{"formula": "ordered Si₀.₅Ge₀.₅", "sg": "P3m1, No. 156", "case": "at 1 GPa", "xc": "PET-MAD-S 1.6 (machine-learned potential)", "V/N [Å³/atom]": 21.2}
{"formula": "PtCrO2", "sg": "C2/m", "case": "-3% uniaxial strain along [001]", "xc": "SevenNet-l3i5 (machine-learned potential)", "V/N [Å³/atom]": 11.6}
{"formula": "GaN₄Sc₂Y", "sg": "I4/mmm, No. 139", "case": "-2% biaxial strain in the (100) plane", "xc": "SevenNet-l3i5 (machine-learned potential)", "V/N [Å³/atom]": 11.7}
{"formula": "SnSi4C5", "sg": "P3m1", "xc": "DFT-PBE", "V/N [Å³/atom]": 11.7}
{"formula": "AlN₂Y", "sg": "P4̄m2, No. 115", "xc": "MACE-MPA-0+D3(BJ) (machine-learned potential)", "V/N [Å³/atom]": 13.9}
{"formula": "AgGaOS", "sg": "P3m1, No. 156", "xc": "SevenNet-l3i5 (machine-learned potential)", "V/N [Å³/atom]": 16.8}
{"formula": "rock-salt NaBr", "sg": "Fm-3m", "xc": "DFT-r2SCAN", "V/N [Å³/atom]": 26.0, "experiment": "volume 26.64 Å³/atom (diffraction)"}
{"formula": "Mn2Fe3Ni5", "sg": "P2/m", "case": "-1.5% biaxial strain in the (001) plane", "xc": "MACE-MPA-0 (machine-learned potential)", "V/N [Å³/atom]": 11.3}
{"formula": "Cd₃Zr", "sg": "I4/mmm, No. 139", "xc": "DFT-r2SCAN", "V/N [Å³/atom]": 21.1, "experiment": "Cd3Zr (P4/mmm): volume 20.99 Å³/atom (diffraction)"}
{"formula": "ordered Cd₀.₇₅Zn₀.₂₅Se", "sg": "P2₁, No. 4", "case": "+0.5% uniaxial strain along [001]", "xc": "DFT-PBEsol", "V/N [Å³/atom]": 26.7}
{"formula": "InGaAlP3", "sg": "Imm2", "case": "+3% biaxial strain in the (001) plane", "xc": "PET-OMAD-S (machine-learned potential)", "V/N [Å³/atom]": 22.5}
{"formula": "O₉TeW₂", "sg": "Cmmm, No. 65", "case": "at 2.5 GPa", "xc": "DFT-PBE", "V/N [Å³/atom]": 15.0}
{"formula": "MnNiO₂", "sg": "P2/m, No. 10", "xc": "PET-OMat-S (machine-learned potential)", "V/N [Å³/atom]": 10.5}
{"formula": "ordered In₀.₅Ga₀.₅P₀.₅Sb₀.₅", "sg": "P3m1, No. 156", "case": "-0.5% biaxial strain in the (0001) plane", "xc": "PET-OMat-S (machine-learned potential)", "V/N [Å³/atom]": 28.0}
{"formula": "ordered In₀.₅Al₀.₅Sb", "sg": "P3m1, No. 156", "case": "+0.5% biaxial strain in the (0001) plane", "xc": "RPBE", "V/N [Å³/atom]": 34.7}
{"formula": "SnSi4Ge5", "sg": "I-4", "case": "-0.8% uniaxial strain along [001]", "xc": "DFT (LDA)", "V/N [Å³/atom]": 21.6}
{"formula": "Li₃NbS₄", "sg": "P4̄3m, No. 215", "xc": "DFT-PBE", "V/N [Å³/atom]": 27.8}
{"formula": "PbSiGe2", "sg": "P-4m2", "xc": "DFT-PBEsol", "V/N [Å³/atom]": 25.8}
{"formula": "Ga₄NP₃", "sg": "Cm, No. 8", "case": "+1.2% biaxial strain in the (010) plane", "xc": "DFT-PBE", "V/N [Å³/atom]": 18.7}
{"formula": "Au2Al2Se3Te", "sg": "C2", "xc": "DFT-PBE", "V/N [Å³/atom]": 26.5}
{"formula": "delta-MoN", "sg": "P63mc", "case": "+0.8% biaxial strain in the (0001) plane", "xc": "DFT-PBEsol", "V/N [Å³/atom]": 10.0, "experiment": "unstrained MoN (P63mc): volume 10.01 Å³/atom (diffraction)"}
{"formula": "Co2NiCu2", "sg": "P3m1", "xc": "PET-OMat-S (machine-learned potential)", "V/N [Å³/atom]": 11.2}
{"formula": "PbS₂", "sg": "I4/mcm, No. 140", "case": "-0.5% biaxial strain in the (100) plane", "xc": "SCAN", "V/N [Å³/atom]": 23.4}
{"formula": "WS3", "sg": "P21/c", "xc": "DFT-PBE", "V/N [Å³/atom]": 28.3}